Task: estimate the r2SCAN result for SrAl4S7 (space group Pmn2_1, no. 31) (temp. 300 K).
Answer: lattice thermal conductivity (a) 0.69 W/(m K), lattice thermal conductivity (b) 1.2 W/(m K) and lattice thermal conductivity (c) 1.2 W/(m K)

Task: estimate the r2SCAN+rVV10 and r2SCAN result for CdZn2Te3 (space group Cc).
Answer: mean longitudinal polar phonon 23 meV

Measurements on PtSi (Pnma) find a plasma energy of 3.69 eV (film, IR ellipsometry).
Task: estimate the r2SCAN result for platinum monosilicide (space group Cmcm, no. 63).
Answer: superconducting gap 0.078 meV, London penetration depth 56 nm, coherence length 1200 nm, Sommerfeld coefficient with phonon enhancement 1.7 mJ/(K² mol of formula units), states of both spins at Fermi level 0.25 per eV per atom and plasma energy 4.3 eV

Task: estimate the r2SCAN+U result for Ba3Nb2VO9 (space group P-3m1) (at 600 K).
Answer: lattice thermal conductivity within one 100 nm grain (a) 2.9 W/(m K), lattice thermal conductivity within one 100 nm grain (b) 2.9 W/(m K) and lattice thermal conductivity within one 100 nm grain (c) 2.7 W/(m K)

Q: What does r2SCAN+U give for InV2O5 (space group Cmcm, no. 63)?
A: The energy of formation is -2.3 eV per atom.

Task: estimate the r2SCAN+rVV10 result for CsNaTe (space group P4/nmm, no. 129).
Answer: mean phonon frequency (Cs) 51 cm-1, mean phonon frequency (Na) 151 cm-1 and mean phonon frequency (Te) 73 cm-1

Q: What does r2SCAN give for Hf2TiNi2Pd2As4 (space group Pm, no. 6) (temp. 300 K)?
A: The median free path (heat carriers) is 61 nm, the median speed (heat carriers) is 2.4 km/s and the median lifetime (heat carriers) is 20 ps.

Task: estimate the r2SCAN result for Zr3O3N2 (space group Cm) (at 300 K).
Answer: lattice thermal conductivity (a) 11 W/(m K), lattice thermal conductivity (b) 14 W/(m K) and lattice thermal conductivity (c) 15 W/(m K)